| crystal | space group | system | measured | method | remark | result |
|---|---|---|---|---|---|---|
| VW₂NbS₈ | P3m1, #156 | (0001) in-plane biaxial strain of +2.25% | - | PBE+D3(BJ) | - | a-axis lattice constant 3.259 angstrom; length of lattice vector c 23.69 angstrom; ρ 5.854 g/cm3; average nearest-neighbor distance ⟨dNN⟩ 2.422 angstrom; min. V–1NN distance 2.374 angstrom; first-shell V bond distance (max.) 2.380 angstrom |
| Cs₂TiCl₄Br₂ | Imm2, #44 | - | - | DFT (PBEsol) | - | formation enthalpy -1.86 eV per atom |
| TaWGe₂Si₂ | C2, #5 | - | - | r2SCAN meta-GGA | - | formation enthalpy -0.07 eV per atom |
| anduoite (ruthenium diarsenide) | - | (001) in-plane biaxial strain of +1.6% | - | MS2 | - | energy relative to the unstrained structure 11.02 meV atom⁻¹; mean in-plane normal stress in the tension-positive convention 6.515 GPa |
| strontium copper tellurate | I4/m, #87 | (001) in-plane biaxial strain of +2.4% | unstrained Sr2CuTeO6 (I4/m): ordered moment 0.69 μB (for Cu, at 1.5 K, by neutron diffraction) | r2SCAN meta-GGA | - | largest local spin magnetic moment μ_spin 0.688 Bohr magnetons; energy relative to the unstrained structure 8.819 meV atom⁻¹; mean in-plane normal stress in the tension-positive convention 4.550 GPa |
| Cu2GaAlSe4 | I-4 | - | - | LAK | doubtful: it includes the strain energy of another functional's geometry | formation enthalpy -0.69 eV per atom |
| Pt2GeSi | P21/c | - | - | DFT (PBE) | - | ρ 12.64 g/cm3; average nearest-neighbor distance ⟨dNN⟩ 2.465 angstrom; a-axis lattice constant 7.389 angstrom; lattice parameter b 6.095 angstrom; length of lattice vector c 5.727 angstrom; lattice angle β of the conventional cell 90.04 deg |
| Bi₂FeAlO₆ | C2/m, #12 | - | - | SevenNet-0 (machine-learned potential) | - | lowest optical-branch frequency at the BZ center (negative for an imaginary mode) -195.3 1/cm |
| In₃Al₂GaP₃As₃ | Cm, #8 | uniaxial strain ∥ [001]: -2% | - | DFT (PBEsol) | - | conduction-band effective mass 0.08 m0 |
| Ho₁₈Co₅Sn₄ | Pm, #6 | - | - | DFT (PBE) | - | formation enthalpy -0.35 eV per atom |
| Hf₂VCN₂ | Immm, #71 | (001) in-plane biaxial strain of +2.4% | - | DFT (PBE) | doubtful | density of states N(E) averaged over approximately EF ± 0.2 eV 0.503 states/eV per atom; energy relative to the unstrained structure 21.43 meV atom⁻¹; mean in-plane normal stress in the tension-positive convention 12.59 GPa |
| TiSiO4 | F-43m | on the lattice of GeSiO4 | - | AM05 | - | Hill-averaged Poisson ratio 0.443; aggregate compressional wave velocity VP 9.257 km s⁻¹; shear sound speed (polycrystalline) 2.971 km s⁻¹; Debye temperature derived from elastic moduli 375.0 K |
| Cd₂AsCl | R3̄m, #166 | - | - | PBEsol+D3 | doubtful: it includes the strain energy of another functional's geometry | formation enthalpy -0.33 eV per atom |
| Ti4Hf4CN7 | Amm2 | - | - | PET-MAD-S 1.6 (machine-learned potential) | - | mean atomic volume 10.8 Å³/atom |
| Cu2Al3 | P-3m1 | - | - | EAM (force field) | - | mean atomic volume 16.0 Å³/atom |
| SiC | P3m1 | - | SiC (27-layer polytype, R3m): volume 10.34 Å³/atom (diffraction) | WC | - | mean atomic volume 10.5 Å³/atom |
| Ca₂H₃PO₆ | P6̄2m, #189 | uniaxial strain ∥ [0001]: +1.2% | - | DFT (PBEsol) | - | conduction-band effective mass 0.49 m0 |
| PbCdSSe | P6̄m2, #187 | under 3 GPa pressure | - | PBE+D3(BJ) | - | volumetric strain -9.468 % |
| Ag₂CoAl | Fm3̄m, #225 | - | - | DFT (PBE) | - | magnetization M 0.35 μ_B/atom |
| zirconium silicate | F4̄3m, #216 | - | - | DFT (PBE) | - | conduction-band effective mass 0.67 m0 |
| Ti8C5 | R-3m | - | - | SevenNet-0 (machine-learned potential) | - | formation enthalpy -0.83 eV per atom |
| RuFe₃Si₄ | R3, #146 | - | - | DFT-LDA | doubtful: the gap is so narrow that the bands may be crossed or inverted | calculated Eg^dir 0.158 eV |
| In₃AlO₆ | R3, #146 | uniaxial strain ∥ [11̄00]: +1.5% | - | DFT (PBEsol) | - | conduction-band effective mass 0.20 m0 |
| PbGe₃S₄ | Pm, #6 | - | - | r2SCAN+rVV10 | - | ρ 5.197 g/cm3; average nearest-neighbor distance ⟨dNN⟩ 2.451 angstrom; a-axis lattice constant 4.396 angstrom; lattice parameter b 3.731 angstrom; length of lattice vector c 10.78 angstrom; lattice angle β of the conventional cell 90.18 deg |